Simulation summary

[vdW-DF-cx] YScAlN₃ (space group No. 156) (remark: doubtful: it includes the strain energy of another functional's geometry): formation enthalpy = -1.90 eV per atom
[DFT-HSE06] BeCdSn₂As₄ (space group No. 82): calculated E_gap = 0.80 eV
[TASK] Pb₂AlNbO₆ (space group No. 225): calculated E_gap = 3.50 eV
[TM] Hf₂ZrNbN₄ (space group No. 47) (remark: doubtful: it includes the strain energy of another functional's geometry): formation enthalpy = -1.69 eV per atom
[DFT-PBEsol] ScZn₂ (space group No. 191), biaxial ε∥ = -2%, (0001) plane: mean atomic volume = 16.3 Å3/atom
[PBEsol+U] chalcopyrite zinc silicon nitride: lowest zone-centre optic mode frequency (negative when imaginary) = 185.1 cm^-1, mean high-frequency relative permittivity = 5.057, direction-averaged n(0) = 2.249, double refraction (ne − no) = -0.016; vs experiment: ZnSiN2 (Pna21): refractive index 2.179 (film, at 676.4 nm, in the basal plane, TE min guided mode, assumed to be n_x)
[WC] Ta₆As₅P (space group No. 189): density of states N(E) averaged over approximately EF ± 0.4 eV = 0.185 states/eV per atom
[PET-OMat-S (machine-learned potential)] RhPdZnGe (space group P4mm) (remark: without LO-TO splitting): highest Γ-point phonon frequency = 197 cm^-1
[DFT-PBEsol] Al3P2As (space group C2/m), on the lattice of Ga3P2As: calculated lowest direct bandgap = 0.552 eV
[r2SCAN+rVV10] Li₂CdSnSe₂Te₂ (space group No. 5): calculated lowest direct bandgap = 1.409 eV
[DFT (LDA)] β-beryllium oxide, under uniaxial strain of -1% in the [001] direction: calculated lowest direct bandgap = 7.266 eV; vs experiment: unstrained BeO (wurtzite, P63mc): band gap 10.6 eV
[HISS+SOC] In₃SbP₃As (space group No. 38), constrained to the In₃GaP₃As lattice: density of states N(E) averaged over approximately EF ± 0.2 eV = 0.242 states/eV per atom
[DFT-r2SCAN] V₂Ru₃Zn (space group No. 123): mean atomic volume = 13.4 Å3/atom
[DFT-r2SCAN] TaNiP (space group No. 187), constrained to the HfNiP lattice: total magnetic moment per atom = 0.00 μB per atom
[PET-OMat-S (machine-learned potential)] AuGeAs₂ (space group No. 12), (010) biaxial strain, ε∥ = +1.5%, ε⊥ = 0: lowest zone-centre optic mode frequency (negative when imaginary) = -50.31 cm^-1
[DFT-r2SCAN] ordered IrIn₀.₂Al₀.₈ (space group No. 123): electron-phonon resistivity at 300 K = 7.0 μΩ-cm
[DFT-PBEsol] Sr2CrNbO6 (space group C2/m), +3% uniaxial strain along [010] (remark: not the ground state): lowest zone-centre optic mode frequency (negative when imaginary) = -52.35 cm^-1
[r2SCAN+D3(BJ)] NaSbS₃ (space group No. 36) (remark: doubtful: it relaxed to a cell whose proportions differ from the given one's by over 8%): lowest zone-centre optic mode frequency (negative when imaginary) = 23.24 cm^-1
[DFT-r2SCAN] Nb₆Cr (space group No. 12), under uniaxial strain of +1% in the [100] direction: first-shell Nb bond distance (max.) = 3.391 Å, mean transverse strain ε_trans = -0.455 %
[DFT-r2SCAN] hexagonal barium bromide (space group No. 189), under uniaxial strain of +3% in the [1-100] direction, other dimensions fixed: E_strain = 4.293 meV per atom, σ_uniaxial (tensile > 0) = 1.282 GPa
[DFT-r2SCAN] Si₄Ge₃C (space group No. 8): crystal density = 3.901 g/cm^3, nearest-neighbor distance averaged over all atoms = 2.171 Å, lattice constant a = 12.31 Å, b = 3.708 Å, lattice parameter c = 6.482 Å, lattice parameter β (conventional cell) = 100.1 deg
[DFT-r2SCAN] α-tin (space group No. 227), biaxial ε∥ = -0.5%, (110) plane: crystal density = 5.608 g/cm^3, nearest-neighbor distance averaged over all atoms = 2.834 Å, minimum first-shell coordination distance d_min of Sn = 2.834 Å, first-shell Sn bond distance (max.) = 2.840 Å, strain perpendicular to the (110) plane = 0.315 %; vs experiment: unstrained Sn (grey, Fd-3m): density 5770 kg/m³ (298 K)
[DFT-r2SCAN] rhombohedral barium titanate, 10 GPa: compression modulus = 224 GPa; vs experiment: BaTiO3 (rhombohedral perovskite, R3m): bulk modulus 124 GPa (175 K, high-pressure neutron powder diffraction)
[PET-OMat-S (machine-learned potential)] VTl₂F₄ (space group No. 139), biaxial ε∥ = +0.8%, (001) plane: E_strain = 0.653 meV per atom, average in-plane stress (σxx + σyy)/2 (tensile > 0) = 0.712 GPa